Simulation summary

* Be₂FrBO₃F₂ (R32), (0001) in-plane biaxial strain of -2%: DD-r2SCANH theoretical direct gap E_g,dir 9.800 eV
* CaAuF5 (P-1), -0.5% biaxial strain in the (001) plane: DD-RSH-CAM theoretical direct gap E_g,dir 8.961 eV
* InAl4N5 (Imm2), -3% biaxial strain in the (001) plane: M05-2X theoretical direct gap E_g,dir 6.684 eV; vs experiment: Al0.8In0.2N (alloy, P63mc): band gap 4.24 eV (film, along c, 300 K, spectroscopic ellipsometry)
* Mg₃BN₃ (P4/mmm): MN12-SX theoretical direct gap E_g,dir 1.557 eV
* Mo₂ZrO₈ (C2/c), -2.4% strain along the [010] axis, no transverse cell relaxation: HSE06 theoretical direct gap E_g,dir 4.460 eV
* SnTi₂GeO₈ (Cmmm): DSH theoretical direct gap E_g,dir 4.033 eV
* Ti₂ZrO₆ (Cm): HSE06 theoretical direct gap E_g,dir 4.742 eV
* Al₃BN₄ (P4̄3m): DD-RSH-CAM theoretical direct gap E_g,dir 5.569 eV
* YAlN2 (P2/m): evGW@r2SCAN theoretical direct gap E_g,dir 1.723 eV
* VGaO₄ (I4̄), at a pressure of 2 GPa: PBEsol theoretical direct gap E_g,dir 3.269 eV
* CaSiTeO₆ (P6̄c2), [0001] axis strained uniaxially by +3%: revM06 theoretical direct gap E_g,dir 7.700 eV
* Al₂Ga₂Te₅Se (Cm): HSE06+D3(BJ) theoretical direct gap E_g,dir 1.304 eV
* Al₂GaB₂As₅ (R3m): PBEsol theoretical direct gap E_g,dir 0.216 eV
* SnSe₂ (R3̄m): TASK theoretical direct gap E_g,dir 0.854 eV; vs experiment: SnSe2 (CdI2 type (C6), P-3m1): smallest direct gap 1.62 eV (direct transition, optical absorption)
* AlGa₃P₂As₂ (R3m), (112̄0) in-plane biaxial strain of +2%: DD-r2SCANH theoretical direct gap E_g,dir 1.792 eV
* Sr2AsCl (R-3m): AM05 theoretical direct gap E_g,dir 1.594 eV
* SnK₂GeTe₄ (Fmm2): r2SCAN theoretical direct gap E_g,dir 0.538 eV
* PdSe₂Br₆ (P1̄), at a pressure of 3 GPa: evGW@r2SCAN theoretical direct gap E_g,dir 2.228 eV
* SnMgCuAgTe₄ (I4̄), +2% strain along the [001] axis, no transverse cell relaxation: B3PW91 theoretical direct gap E_g,dir 1.060 eV
* Ga₅In₃As₈ (R3m), lattice parameters set to In₃Ga₅P₈ values: PBE0-1/3+SOC theoretical direct gap E_g,dir 2.242 eV
* AlRhF₆ (R3̄): rev-vdW-DF2 theoretical direct gap E_g,dir 1.882 eV
* ScInSSe (R3m): HSE06 theoretical direct gap E_g,dir 2.003 eV
* Ag₂Cs₃I (P4/mmm): PBEsol theoretical direct gap E_g,dir 0.867 eV
* Hg₄Mg₂STe₅ (P3m1): PBE0 theoretical direct gap E_g,dir 0.453 eV
* AlIn₂Y₂N₅ (R3̄m), [0001]–[112̄0] shear strain: +1.5%: HSE06 theoretical direct gap E_g,dir 2.610 eV
* CaAl2Te4 (P4/nbm), +1% biaxial strain in the (001) plane, other dimensions held: WC theoretical direct gap E_g,dir 1.192 eV
* Al₃In₂As₃P₂ (R3m), (0001) in-plane biaxial strain of +0.5%: RS-DDH theoretical direct gap E_g,dir 2.019 eV
* In2Al3N5 (R3m), +2% biaxial strain in the (0001) plane: r2SCAN+D3(BJ) theoretical direct gap E_g,dir 1.467 eV
* Y₂Se₃ (C2/m), (001) in-plane biaxial strain of +1.5%: SCAN0 theoretical direct gap E_g,dir 3.484 eV
* AlGaN₂ (P3m1): GW (G0W0@PBE) theoretical direct gap E_g,dir 4.285 eV
* HgZn5S4Te2 (R3): HSE06 theoretical direct gap E_g,dir 1.533 eV
* Zn₃CaBa₂O₃S₃ (R3), (0001) in-plane biaxial strain of -3%: PBEsol theoretical direct gap E_g,dir 2.688 eV